Hf3Fe4Ge4 [Immm] by r2SCAN → mean atomic volume 15.4 Å³/atom
NdThOs$_3$Si$_3$ [P4/nmm, no. 129] by r2SCAN → mean atomic volume 18.6 Å³/atom
BaPb(CO$_3$)$_2$ [R3m, no. 160] by r2SCAN+rVV10 → mean atomic volume 13.6 Å³/atom
BaMn$_2$Ge$_2$ [I4/mmm, no. 139] by r2SCAN+rVV10 → mean atomic volume 21.6 Å³/atom
monoclinic NaSbS$_2$ by r2SCAN → mean atomic volume 24.4 Å³/atom; vs observed: NaSbS2 (P-1): volume = 23.95 Å³/atom (diffraction)
Fe$_3$V$_3$O$_{10}$ [P-1, no. 2] by r2SCAN+U → mean atomic volume 10.3 Å³/atom
BaRh$_2$SbAs [I4mm, no. 107] by r2SCAN → mean atomic volume 23.2 Å³/atom
FeBe$_5$ [F-43m, no. 216], NSP calculation by PBE → mean atomic volume 8.2 Å³/atom
Ti$_2$TcO$_6$ [P4$_2$/mnm, no. 136] by r2SCAN+U → mean atomic volume 10.7 Å³/atom
KB$_5$C [P4/nmm, no. 129] by PBE → mean atomic volume 10.1 Å³/atom
Lu$_2$TeO$_6$ [P-31c, no. 163] by r2SCAN → mean atomic volume 13.0 Å³/atom
Bi2Sn2Se5 [P-3m1] by r2SCAN+rVV10 → mean atomic volume 28.1 Å³/atom
La3Pt2Ge5 [Cmcm] by r2SCAN → mean atomic volume 22.5 Å³/atom
AlTaO4 [Cmmm] by r2SCAN → mean atomic volume 10.3 Å³/atom; vs observed: AlTaO4 (C2/m): volume = 11.73 Å³/atom (diffraction)
K$_6$CaSi$_8$ [Pa-3, no. 205] by r2SCAN → mean atomic volume 35.8 Å³/atom
Sr$_2$TiSnO$_6$ [I4/m, no. 87] by r2SCANh → mean atomic volume 12.5 Å³/atom
(Se$_2$S$_6$)(I$_2$) [C2/c, no. 15] by r2SCAN+rVV10 → mean atomic volume 31.4 Å³/atom
Mn$_3$O$_2$F$_2$ [C2, no. 5] by r2SCAN+U → mean atomic volume 12.7 Å³/atom
Th$_3$Ni$_3$Sn$_4$ [I-43d, no. 220] by r2SCAN → mean atomic volume 22.5 Å³/atom
RbK2VO4 [Cc] by r2SCAN → mean atomic volume 18.5 Å³/atom
Cu2HgSnTe4 [I-42m] by r2SCAN → mean atomic volume 30.3 Å³/atom
KPrS2 [R-3m] by HSEsol → mean atomic volume 27.6 Å³/atom; vs observed: volume = 27.77 Å³/atom (302 K, diffraction)
HfO$_2$ [Pmn2$_1$, no. 31] by r2SCAN → mean atomic volume 11.1 Å³/atom; vs observed: HfO2 (P21/c): volume = 11.53 Å³/atom (diffraction)
V$_4$Ru$_2$N [Fd-3m, no. 227] by PBEsol → mean atomic volume 12.1 Å³/atom
Mg$_4$MoO$_3$N$_2$ [P6$_3$/mmc, no. 194] by r2SCAN → mean atomic volume 9.4 Å³/atom
Mo$_2$SiS [P-6m2, no. 187] by PBE → mean atomic volume 14.8 Å³/atom
CuCl [P2$_1$, no. 4], NSP calculation by r2SCAN → mean atomic volume 33.5 Å³/atom; vs observed: CuCl (P63mc): volume = 21.25 Å³/atom (diffraction)
KLiS2O7 [P1] by r2SCAN → mean atomic volume 14.9 Å³/atom
Rb2AgIrCl6 [Fm-3m] by r2SCAN+rVV10 → mean atomic volume 25.0 Å³/atom
NbCo$_2$Si$_2$ [I4/mmm, no. 139] by r2SCAN → mean atomic volume 12.6 Å³/atom
TlAgTe [P6$_3$/mmc, no. 194] by PBE → mean atomic volume 31.4 Å³/atom; vs observed: TlAgTe (Pnma): volume = 27.63 Å³/atom (diffraction)
NdMg$_2$Si$_2$ [P4/mmm, no. 123] by r2SCAN → mean atomic volume 20.9 Å³/atom